Calculations on tetragonal TaW4Mo5 (space group P4/mmm) with MACE-MPA-0 (machine-learned potential) yield a Voigt–Reuss–Hill shear modulus of 131.6 GPa, an isotropic Young's modulus in the Voigt–Reuss–Hill (VRH) scheme of 349.0 GPa, an elastic modulus C11 of 562.9 GPa, an elastic modulus C12 of 216.7 GPa, an elastic modulus C13 of 219.6 GPa and an elastic modulus C33 of 565.9 GPa.

With HSE06, we obtain for trigonal Co3AgAl4 (space group P3m1) (with the lattice vectors of Co3CuAl4) a magnetic moment per atom of 0.64 Bohr magnetons per atom.

With PBEsol, we obtain for orthorhombic ordered Nb0.5Ta0.5HfSi2 (space group Pmmm) a cell volume per atom of 16.2 Å^3/atom.

With PBEsol+DMFT, we obtain for antiperovskite Co3CuN a largest lasting magnetic moment of any d shell in the paramagnetic regime of 0.872 μB, a largest equal-time local magnetic moment of any d shell of 1.604 μB and a quasiparticle mass enhancement of 2.910.

Calculations on tetragonal K2HgGeSe4 (space group I-42m) with HSE06 yield a calculated band gap Eg of 2.54 eV.

With SOGGA, we obtain for orthorhombic Cs2MgSi (space group Cmcm) (remark: without LO-TO splitting) a highest Γ-point phonon frequency of 375 cm⁻¹.

With rev-vdW-DF2, we obtain for triclinic CaGe2O5 (space group P-1) a calculated direct band gap of 2.801 eV.

Calculations on rhombohedral Sc4PdNi3 (space group R-3m) (under biaxial strain of -2% in the (0001) plane) with r2SCAN yield a unit-cell edge length a of 4.422 Å, a cell parameter along the c axis of 22.56 Å, a D_calc of 6.027 g/cc, an average nearest-neighbor distance of 2.706 Å, a shortest bond length from Ni to its first coordination sphere of 2.700 Å and a longest Ni bond length in the first coordination shell of 3.180 Å.

With r2SCAN, we obtain for Sr2CaLaNi8 (space group R3m) (at 8 GPa) a cell volume per atom of 15.0 Å^3/atom.

Calculations on Mo3S2Se4 (space group P3m1) with rev-vdW-DF2 yield an E_f of -0.78 eV atom⁻¹.

Calculations on rock-salt ZnPo with PBEsol yield a bulk modulus K of 57 GPa.

Calculations on trigonal ordered Hf0.5Zr0.5S1.5Te0.5 (space group P3m1) with MS-PBEl yield a DOS within ~0.2 eV of EF of 0.220 states/eV per atom.

With r2SCAN, we obtain for CsNa2AsO4 (space group I-42m) a cell volume per atom of 16.8 Å^3/atom.

Experiment gives C9H8BrNO2 (P-1) at ambient pressure a volume of 11.08 Å³/atom (296 K, diffraction). With rVV10, we obtain for triclinic C9H8BrNO2 (space group P-1) (P = 8 GPa) a cell volume per atom of 8.0 Å^3/atom.

Calculations on trigonal BaTiAs2O8 (space group P-3) (under biaxial strain of +4.5% in the (0001) plane) with PBEsol yield an E(ε) − E(0) of 9.984 meV atom⁻¹ and a half-trace of the in-plane stress tensor (compression negative) of 2.515 GPa.

Calculations on trigonal In4Al2NAs5 (space group P3m1) (P = 3 GPa) with TASK (remark: doubtful: the gap is so narrow that the bands may be crossed or inverted) yield a calculated direct band gap of 0.058 eV.